Calculated properties

AgCuAl (space group #216); DFT-LDA; electronic density of states near the Fermi level (within about 0.2 eV): 0.377 states/eV per atom; avg. Fermi velocity v_F: 11.59 10⁵ m/s
B1 barium selenide; GGA-PBE; polycrystalline Poisson's ratio ν (Hill average): 0.254; longitudinal sound velocity v_l (polycrystalline): 3.642 km s⁻¹; polycrystalline transverse sound velocity: 2.092 km s⁻¹; elastic Debye temperature θ_D: 207.5 K
cubic BaCl2 (space group Fm-3m); DFT-LDA; G_VRH: 13.91 GPa; E_Hill: 37.30 GPa; C11: 62.33 GPa; C12: 27.29 GPa; C44: 11.92 GPa; ω_max(Γ) of the simulation cell: 197.6 cm-1
InN (indium(III) nitride), under uniaxial strain of +1.2% in the [112̄0] direction; GGA-PBEsol; average transverse strain: -0.390 %
ScPd2Ga (space group Fm-3m); vdW-DF2; electronic density of states near the Fermi level (within about 0.2 eV): 0.565 states/eV per atom; avg. Fermi velocity v_F: 5.925 10⁵ m/s
Be (beryllium) (space group #194); GGA-PBE (remark: doubtful); electronic density of states near the Fermi level (within about 0.4 eV): 0.064 states/eV per atom
Au (gold), pressure: 3 GPa; GGA-PBEsol; electronic density of states near the Fermi level (within about 0.2 eV): 0.280 states/eV per atom; avg. Fermi velocity v_F: 13.46 10⁵ m/s; G_VRH: 27.63 GPa; E_Hill: 79.13 GPa; C11: 213.6 GPa; C12: 183.8 GPa [experimental value: Au (fcc, Fm-3m) at ambient pressure: shear modulus = 28 GPa (293 K), Young's modulus = 78 GPa, C11 = 191 GPa, C12 = 157 GPa (single crystal, 298 K)]
rock-salt sodium bromide; GGA-PBEsol (remark: without LO-TO splitting); maximum zone-center phonon frequency (no LO-TO splitting): 137 cm-1 [experimental value: NaBr (Fm-3m): highest zone-centre phonon = 135 cm⁻¹ (film, far-infrared transmission)]
CaF₂ (calcium fluoride) (space group #225), biaxially strained by -1% in the (111) plane; DFT-LDA; theoretical E_g: 7.12 eV [experimental value: unstrained CaF2 (fluorite, Fm-3m): band gap = 12.0 eV]
AlBN₂ (space group #160); GGA-PBEsol; wavenumber of the lowest-lying optical phonon at the Brillouin zone centre (negative if imaginary): 301.0 cm-1; κ_l,avg (300 K): 31.27 W/(m K); lattice thermal conductivity perpendicular to the c axis at 300 K: 27.09 W/(m K); κ_L along the c axis at 300 K: 39.64 W/(m K); directionally averaged lattice thermal conductivity at 300 K without isotope scattering: 31.65 W/(m K)
GaAlP2 (space group P-4m2); r2SCAN meta-GGA; hole effective mass m_h* harmonically averaged over directions: 0.298 m0
rock-salt strontium sulphide; GGA-PBEsol; lattice parameter along the a axis: 5.977 Å; volumetric mass density: 3.724 g/cc; mean nearest-neighbour (NN) spacing: 2.988 Å; average distance d_avg from S to the 6 nearest atoms: 2.988 Å [experimental value: a = 6.02 Å (cubic), density = 3.67 g/cm³ (cubic, theoretical density)]
LuZr₂B₆ (space group #166); GGA-PBEsol; volumetric mass density: 7.551 g/cc; mean nearest-neighbour (NN) spacing: 2.067 Å; lattice parameter along the a axis: 5.497 Å; unit cell dimension c: 10.64 Å; average distance d_avg from Lu to the 12 nearest atoms: 2.553 Å; average distance d_avg from Zr to the 12 nearest atoms: 2.549 Å
TaMoC₂ (space group #187); WC; electronic density of states near the Fermi level (within about 0.2 eV): 0.506 states/eV per atom; avg. Fermi velocity v_F: 3.727 10⁵ m/s
AgBiS₂ (silver bismuth disulfide) (space group #166); GGA-PBEsol; C33: 87.90 GPa; C44: 17.58 GPa; polycrystalline Poisson's ratio ν (Hill average): 0.374; longitudinal sound velocity v_l (polycrystalline): 3.738 km s⁻¹; polycrystalline transverse sound velocity: 1.674 km s⁻¹; elastic Debye temperature θ_D: 203.1 K [experimental value: AgBiS2 (cation-disordered rock salt cubic, Fm-3m): longitudinal speed of sound = 3047 m/s, transverse speed of sound = 1476 m/s, or 1.476 km/s]
Li₂O (lithia) (space group #225), biaxially strained by -2% in the (001) plane; GGA-PBEsol; theoretical minimum direct band gap: 5.603 eV